DFT results

Task: estimate the DFT (PBE) result for breithauptite (NiSb).
Answer: electronic density of states near the Fermi level (within about 0.2 eV) 0.549 states/eV per atom and mean carrier speed at the Fermi energy 5.899 10⁵ m/s

Q: What does DFT (r2SCAN) give for hexagonal VB2 (under 10 GPa)?
A: The electronic density of states near the Fermi level (within about 0.2 eV) is 0.363 states/eV per atom, the mean carrier speed at the Fermi energy is 5.309 10⁵ m/s, the polarization-averaged intraband plasma energy is 6.342 eV, the unscreened plasma energy in the basal plane is 5.984 eV, the intraband plasma frequency ωp (E ∥ c) is 7.003 eV and the directionally averaged resistivity–mean free path product is 7.095 10⁻¹⁶ Ω m².

Task: estimate the DFT (r2SCAN) result for V (Im-3m, #229).
Answer: electronic density of states near the Fermi level (within about 0.2 eV) 1.726 states/eV per atom and mean carrier speed at the Fermi energy 4.031 10⁵ m/s

Q: What does DFT (r2SCAN) give for LaGa2 (P6/mmm) (on the lattice of YGa2)?
A: The electronic density of states near the Fermi level (within about 0.2 eV) is 0.493 states/eV per atom, the mean carrier speed at the Fermi energy is 4.787 10⁵ m/s, the polarization-averaged intraband plasma energy is 3.979 eV, the unscreened plasma energy in the basal plane is 4.271 eV, the intraband plasma frequency ωp (E ∥ c) is 3.319 eV and the directionally averaged resistivity–mean free path product is 17.82 10⁻¹⁶ Ω m².

Task: estimate the DFT-LDA result for CuAl (P213) (remark: doubtful).
Answer: electronic density of states near the Fermi level (within about 0.2 eV) 0.213 states/eV per atom

Q: What does PBE+rVV10L give for VMoSi (F-43m, #216)?
A: The electronic density of states near the Fermi level (within about 0.2 eV) is 0.745 states/eV per atom, the mean carrier speed at the Fermi energy is 3.454 10⁵ m/s, the degree of spin polarisation around EF is 2.75 % and the maximum atom-resolved spin moment is 1.165 Bohr magnetons.

Q: What does DFT (PBE) give for TiMo2 (I4/mmm, #139)?
A: The electronic density of states near the Fermi level (within about 0.2 eV) is 0.805 states/eV per atom, the mean carrier speed at the Fermi energy is 4.725 10⁵ m/s, the polarization-averaged intraband plasma energy is 6.118 eV, the unscreened plasma energy in the basal plane is 6.827 eV, the intraband plasma frequency ωp (E ∥ c) is 4.369 eV and the directionally averaged resistivity–mean free path product is 7.631 10⁻¹⁶ Ω m².

Q: What does AM05 give for B2 RuGa (Pm-3m)?
A: The electronic density of states near the Fermi level (within about 0.2 eV) is 0.884 states/eV per atom and the mean carrier speed at the Fermi energy is 4.836 10⁵ m/s.

Q: What does DFT (PBEsol) give for LiGa (Fd-3m) (-2% biaxial strain in the (001) plane) (remark: doubtful)?
A: The electronic density of states near the Fermi level (within about 0.2 eV) is 0.130 states/eV per atom, the polarization-averaged intraband plasma energy is 3.087 eV, the unscreened plasma energy in the basal plane is 2.960 eV, the intraband plasma frequency ωp (E ∥ c) is 3.328 eV, the directionally averaged resistivity–mean free path product is 38.20 10⁻¹⁶ Ω m² and the basal-plane ρλ is 43.41 10⁻¹⁶ Ω m².

Task: estimate the DFT-LDA result for HfNbC2 (I41/amd, #141) (keeping the HfZrC2 lattice).
Answer: electronic density of states near the Fermi level (within about 0.2 eV) 0.295 states/eV per atom

Q: What does DFT (PBE) give for Hf2TaC3 (P-3m1, #164)?
A: The electronic density of states near the Fermi level (within about 0.2 eV) is 0.232 states/eV per atom.

Q: What does DFT (PBE) give for WHfC2 (P-6m2, #187)?
A: The electronic density of states near the Fermi level (within about 0.2 eV) is 0.638 states/eV per atom and the mean carrier speed at the Fermi energy is 3.179 10⁵ m/s.

Task: estimate the DFT (r2SCAN) result for L12 Pt3In (Pm-3m) (-1.5% biaxial strain in the (001) plane).
Answer: electronic density of states near the Fermi level (within about 0.2 eV) 0.700 states/eV per atom, mean carrier speed at the Fermi energy 4.153 10⁵ m/s, polarization-averaged intraband plasma energy 4.954 eV, unscreened plasma energy in the basal plane 5.032 eV, intraband plasma frequency ωp (E ∥ c) 4.794 eV and directionally averaged resistivity–mean free path product 9.574 10⁻¹⁶ Ω m²

Task: estimate the DFT-LDA result for LaZn3 (Pm-3m, #221).
Answer: electronic density of states near the Fermi level (within about 0.2 eV) 0.942 states/eV per atom

Task: estimate the DFT-LDA result for rock-salt LaTe (Fm-3m, #225).
Answer: electronic density of states near the Fermi level (within about 0.2 eV) 0.675 states/eV per atom and mean carrier speed at the Fermi energy 6.521 10⁵ m/s

Task: estimate the DFT (PBEsol) result for famatinite Cu3SbS4 (shear strain of +2.25% between the [110] and [001] directions).
Answer: electronic density of states near the Fermi level (within about 0.2 eV) 0.268 states/eV per atom, energy difference ΔE with respect to the unstrained lattice 1.176 meV/atom and tangential stress 0.872 GPa

Q: What does DFT (PBE) give for fcc Cu (+3% [111] uniaxial strain, lateral dimensions fixed)?
A: The electronic density of states near the Fermi level (within about 0.2 eV) is 0.296 states/eV per atom, the mean carrier speed at the Fermi energy is 11.19 10⁵ m/s, the polarization-averaged intraband plasma energy is 8.973 eV, the unscreened plasma energy in the basal plane is 8.991 eV, the intraband plasma frequency ωp (E ∥ c) is 8.937 eV and the directionally averaged resistivity–mean free path product is 6.886 10⁻¹⁶ Ω m².
When unstrained Cu (Fm-3m) is measured, the plasma energy is 8.8 eV (Drude fit to optical data), the plasma energy is 8.4 eV (300 K, infrared Drude fit) and the plasma energy is 9.04 eV (unscreened Drude value).

Task: estimate the DFT (PBE) result for hexagonal close-packed Lu ((0001) plane strained biaxially by +3%).
Answer: electronic density of states near the Fermi level (within about 0.2 eV) 1.732 states/eV per atom, mean carrier speed at the Fermi energy 2.948 10⁵ m/s, energy difference ΔE with respect to the unstrained lattice 16.09 meV/atom and mean in-plane stress σ∥ (positive = tensile) 2.959 GPa

Task: estimate the RPBE result for Hf2NbCN2 (P-3m1, #164).
Answer: electronic density of states near the Fermi level (within about 0.2 eV) 0.306 states/eV per atom

Q: What does DFT (PBE) give for Ti2InC (P63/mmc, #194) (under 5 GPa)?
A: The electronic density of states near the Fermi level (within about 0.2 eV) is 0.301 states/eV per atom.

Q: What does DFT (r2SCAN) give for IrCuAl2 (P4/mmm, #123)?
A: The electronic density of states near the Fermi level (within about 0.2 eV) is 0.252 states/eV per atom, the mean carrier speed at the Fermi energy is 7.402 10⁵ m/s, the isotropic shear modulus μ (Hill approximation) is 90.41 GPa, the Young's modulus (Voigt–Reuss–Hill average) is 233.2 GPa, the C11 is 282.6 GPa and the C12 is 133.3 GPa.

Task: estimate the DFT (r2SCAN) result for Ta2PtAl5 (P4/mmm, #123).
Answer: electronic density of states near the Fermi level (within about 0.2 eV) 0.761 states/eV per atom

Q: What does optB86b-vdW give for face-centered cubic Ir ((001) plane strained biaxially by -3%)?
A: The electronic density of states near the Fermi level (within about 0.2 eV) is 0.906 states/eV per atom, the mean carrier speed at the Fermi energy is 8.005 10⁵ m/s, the polarization-averaged intraband plasma energy is 10.89 eV, the unscreened plasma energy in the basal plane is 10.74 eV, the intraband plasma frequency ωp (E ∥ c) is 11.19 eV and the directionally averaged resistivity–mean free path product is 3.594 10⁻¹⁶ Ω m².
In experiments on Ir (Fm-3m), the product of resistivity and mean free path is 3.8 10⁻¹⁶ Ω m² (film, 295 K, by Fuchs' model, Fuchs-Sondheimer fit of resistivity against thickness).

Task: estimate the DFT (r2SCAN) result for niccolite (NiAs).
Answer: electronic density of states near the Fermi level (within about 0.2 eV) 0.476 states/eV per atom and mean carrier speed at the Fermi energy 6.526 10⁵ m/s

Q: What does DFT (r2SCAN) give for CuRh (P-3m1, #164) (keeping the RuRh lattice)?
A: The electronic density of states near the Fermi level (within about 0.2 eV) is 1.162 states/eV per atom, the mean carrier speed at the Fermi energy is 3.225 10⁵ m/s, the polarization-averaged intraband plasma energy is 6.018 eV, the unscreened plasma energy in the basal plane is 6.297 eV, the intraband plasma frequency ωp (E ∥ c) is 5.417 eV and the directionally averaged resistivity–mean free path product is 7.161 10⁻¹⁶ Ω m².

Task: estimate the DFT (PBE) result for NaTl-type LiZn (Fd-3m).
Answer: electronic density of states near the Fermi level (within about 0.2 eV) 0.315 states/eV per atom and mean carrier speed at the Fermi energy 9.955 10⁵ m/s

Task: estimate the DFT (r2SCAN) result for AuInSn (P4/nmm, #129).
Answer: electronic density of states near the Fermi level (within about 0.2 eV) 0.363 states/eV per atom

Q: What does DFT (PBE) give for B1 HfC (shear strain of +3% between the [001] and [110] directions)?
A: The electronic density of states near the Fermi level (within about 0.2 eV) is 0.140 states/eV per atom, the energy difference ΔE with respect to the unstrained lattice is 6.211 meV/atom and the tangential stress is 5.294 GPa.

Task: estimate the DFT (r2SCAN) result for NbTa2 (P-3m1, #164) (keeping the NbMo2 lattice).
Answer: electronic density of states near the Fermi level (within about 0.2 eV) 1.109 states/eV per atom, mean carrier speed at the Fermi energy 4.371 10⁵ m/s, polarization-averaged intraband plasma energy 7.683 eV, unscreened plasma energy in the basal plane 7.705 eV, intraband plasma frequency ωp (E ∥ c) 7.640 eV and directionally averaged resistivity–mean free path product 5.218 10⁻¹⁶ Ω m²

Q: What does MS2 give for ScPt2In (Fm-3m)?
A: The electronic density of states near the Fermi level (within about 0.2 eV) is 0.433 states/eV per atom and the mean carrier speed at the Fermi energy is 7.803 10⁵ m/s.

Task: estimate the DFT (PBEsol) result for AlVC2 (R-3m, #166).
Answer: electronic density of states near the Fermi level (within about 0.2 eV) 0.254 states/eV per atom, mean carrier speed at the Fermi energy 5.276 10⁵ m/s, isotropic shear modulus μ (Hill approximation) 153.0 GPa, Young's modulus (Voigt–Reuss–Hill average) 383.6 GPa, C11 492.3 GPa and C12 132.6 GPa

Q: What does DFT (PBE) give for Ti2AlC MAX phase ((0001) plane strained biaxially by +0.75%)?
A: The electronic density of states near the Fermi level (within about 0.2 eV) is 0.349 states/eV per atom, the energy difference ΔE with respect to the unstrained lattice is 1.505 meV/atom and the mean in-plane stress σ∥ (positive = tensile) is 2.449 GPa.